Compound, Symmetry, System, Theory, Remark, Result, experimental value
RuCoNiAl3, "P4mm, no. 99", -, HSE12, -, volume 12 A^3/atom, -
Pb4ZnS3Se2, "R3m, no. 160", same cell size and shape as Pb4CdS3Se2, GGA-PBEsol, -, computed smallest valence-to-conduction band gap at the same k-point 0.510 eV, -
Sc2ZrN3, "Immm, no. 71", "uniaxial [010] strain of -1.5%, laterally clamped", AM05, -, DOS near E_F (about ±0.2 eV) 0.186 states/eV per atom, -
Mo3RhAl4, Cmmm, -, BEEF-vdW, -, DOS near E_F (about ±0.2 eV) 0.621 states/eV per atom, -
TiMoReS6, "Cm, no. 8", at 4.5 GPa, r2SCAN+D3(BJ), -, DOS near E_F (about ±0.2 eV) 0.175 states/eV per atom, -
Al5As3Se3, "Pmm2, no. 25", -, r2SCAN meta-GGA, doubtful, average electron effective mass 0.34 m₀, -
CsNaPo, "P4/nmm, no. 129", -, HSE06 hybrid DFT, -, computed band-gap energy 2.1 eV, -
TaAs, I41md, +1.5% shear strain between [001] and [110], r2SCAN meta-GGA, without LO-TO splitting, top zone-centre optical mode 259 cm-1, "unstrained TaAs (non-centrosymmetric body-centred tetragonal, I41md): highest zone-centre phonon 260.9 cm⁻¹ (single crystal, 300 K, polarized Raman scattering)"